Calculations on the (100) face of InMg2Ba6 (Fmmm) (slab thickness = 12.1 Å) with SG4 (remark: doubtful: it includes the strain energy of another functional's geometry) yield a surface energy γ of 0.42 J m-2. With HSE06, we obtain for a magnesium dopant on a bismuth site (MgBi) in BiZrHf (Pnma) (1 of 8 replaced) an average DOS within approximately ±0.4 eV of the Fermi level of 0.678 states/eV per atom. Calculations on AlInBSb3 (Cm) with SevenNet-0 (machine-learned potential) yield a VRH shear modulus G of 11.90 GPa, a Young's modulus (Voigt–Reuss–Hill average) of 33.08 GPa, a highest zone-center phonon frequency of the computed cell of 481.5 cm⁻¹, a ν_VRH of 0.389, a H_V (empirical estimate) of 1.797 GPa and a longitudinal sound velocity v_l (polycrystalline) of 3.521 km/s. With PET-OMat-S (machine-learned potential), we obtain for TiCoGe (Pnma) a bulk modulus K of 156 GPa. With AM05, we obtain for a silicon dopant on an arsenic site (SiAs) (site 3 of 3) in In8As7Sb (R3) (1 of 14 replaced) a theoretical electronic gap between occupied and empty levels of 0.000 eV. With HISS+SOC, we obtain for the (100) face of Bi2KRbO4 (C2) (slab thickness = 9.8 Å) an electron affinity (EA) of 2.62 eV. Calculations on a potassium dopant on a strontium site (KSr) (site 2 of 2) in Ta2ScSr3O9 (P-3m1) (1 of 6 replaced) with rev-vdW-DF2 yield an average DOS within approximately ±0.4 eV of the Fermi level of 0.146 states/eV per atom. With PBEsol, we obtain for the (100) surface of BaRhB (P4/nmm) (9.7 Å film) a work function Φ of 2.85 eV. Calculations on Ir2Zr12TeSe3 (P-6) with PET-OMat-S (machine-learned potential) yield a bulk modulus K of 113 GPa. With v2-sregTM, we obtain for the (010) face of Pt2Mg5Ba (Immm) (slab thickness = 8.2 Å) (remark: doubtful) an average DOS within approximately ±0.2 eV of the Fermi level of 0.512 states/eV per atom. With HSE12s, we obtain for V5BGe3 (P6_3/mcm) an average DOS within approximately ±0.4 eV of the Fermi level of 0.472 states/eV per atom. With r2SCAN, we obtain for a phosphorus dopant on a selenium site (PSe) (site 5 of 5) in Cd3Mg3Se5Te (P3m1) (1 of 20 replaced) (remark: doubtful: the moment doesn't fit the electron count, so bands are partly filled on this k-mesh) a cell spin magnetic moment of 0.556 μ_B and a largest atomic spin magnetic moment of 0.245 μ_B. With PET-OMAD-S (machine-learned potential), we obtain for Hf3GaN (Cmcm) a ΔE_f of -1.12 eV atom⁻¹. Calculations on ScGdO3 (P2_1/m) with PBEsol yield a VRH shear modulus G of 48.36 GPa, a Young's modulus (Voigt–Reuss–Hill average) of 120.9 GPa, a largest atomic spin magnetic moment of 6.851 μ_B, a ν_VRH of 0.250, a longitudinal sound velocity v_l (polycrystalline) of 4.892 km/s and a polycrystalline transverse sound velocity of 2.824 km/s. In the lab, ScGdO3 (Pnma) shows a longitudinal speed of sound of 6.57 km/s (averaged as for a polycrystal, from the elastic constants) and a transverse speed of sound of 3.55 km/s (averaged as for a polycrystal, from the elastic constants). Calculations on a (0001)-oriented film of CuPt2 (approximately 13 Å thick, with Ni on the outermost Pt sites) with HSE06 yield an average DOS within approximately ±0.2 eV of the Fermi level of 0.402 states/eV per atom, a spin polarisation near the Fermi level of -19.76 % and a largest atomic spin magnetic moment of 1.079 μ_B. Calculations on La substituting for Y in tetragonal YC2 (I4/mmm) (1 in 8) with r2SCAN yield an a-axis lattice constant of 3.713 Å, a c-axis length of 6.238 Å, a mean dopant-site bond length (CN = 10) of 2.725 Å and a ΔV_atom/V_atom of 2.904 %. Calculations on the (10-10) face of GaNiPtSc (P6_3mc) (slab thickness = 3.6 Å) with r²SCAN+rVV10 (remark: doubtful: it includes the strain energy of another functional's geometry) yield a surface energy γ of 2.29 J m-2. Calculations on the (100) face of VYbO4 (I4_1/amd) (slab thickness = 10.5 Å) with PBEsol (remark: 4f levels left out; 4f moments left out) yield a largest atomic spin magnetic moment of 0.000 μ_B. Calculations on the (100) face of FeBaP (P4/nmm) (slab thickness = 5.7 Å) with r2SCAN yield an average DOS within approximately ±0.2 eV of the Fermi level of 0.555 states/eV per atom, a spin polarisation near the Fermi level of -49.44 % and a largest atomic spin magnetic moment of 2.773 μ_B. Calculations on a neutral barium vacancy defect (VBa) (13-fold site) in SnBa3O (Imma) (30-atom host supercell) with HSE06 yield a theoretical electronic gap between occupied and empty levels of 0.000 eV. Calculations on a ruthenium dopant on an aluminum site (RuAl) in CaTi2O4-type Al2MgO4 (1 of 12 replaced) with SCAN+rVV10 yield a theoretical electronic gap between occupied and empty levels of 0.764 eV. Calculations on Bi2Ni3Se2 (C2/m) with r2SCAN yield an a-axis lattice constant of 11.22 Å, a lattice parameter b of 8.210 Å and a c-axis length of 8.093 Å. With MEAM (force field), we obtain for V2Ti (I4/mmm) (remark: doubtful: it relaxed to a cell whose proportions differ from the given one's by over 8%) a bulk modulus K of 158 GPa. With r2SCAN, we obtain for a neutral Pt vacancy (site 2 of 4) in Mg2Pt9Ga (P4/mmm) (24-atom cell, from the pure elements) a formation enthalpy of 1.44 eV.